First-principles data

Compound & Space group & experimental value & Functional & Result \\
\hline
CeMoO4Cl & Pc & volume 15.71 Å³/atom (297 K, diffraction) & revPBE+D3 & V/N 15.5 A^3/atom \\
triclinic MnCu₆La₄S₁₀ & #2 & - & revTPSS & E_form -1.20 eV atom⁻¹ \\
B2 RhY & #221 & formation enthalpy -152 kJ/mol (298 K, high temperature calorimetry) & BEEF-vdW & E_form -0.88 eV atom⁻¹ \\
monoclinic Ba₂RbP₅O₁₅ & #7 & - & HSE & calculated lowest direct bandgap 7.14 eV \\
layered perovskite distrontium ruthenate & #139 & C33 257.2 GPa (tetragonal layered perovskite, single crystal, 4 K, resonant ultrasound spectroscopy), C44 65.7 GPa (300 K, resonant ultrasound spectroscopy), C66 65.5 GPa (tetragonal layered perovskite, single crystal, 4 K, resonant ultrasound spectroscopy) & AM05 & elastic constant C33 246 GPa; elastic constant C44 64.1 GPa; elastic constant C66 58.8 GPa \\
indium phosphide (InP) & - & zone-centre LO phonon 349 cm⁻¹ (seen by magnetophonon resonance in GaInAs-InP superlattice) & HSE06+D3 & highest Γ phonon frequency (with NAC) 358 cm-1; νLO(Γ) 358 cm-1 \\
wurtzite MgTe & P63mc & formation enthalpy -208 kJ/mol (powder, tabulated experimental enthalpy) & GGA-PBEsol & E_form -0.82 eV atom⁻¹ \\
orthorhombic GaDy₄SbS₉ & #41 & - & GGA-PBE & E_form -1.56 eV atom⁻¹ \\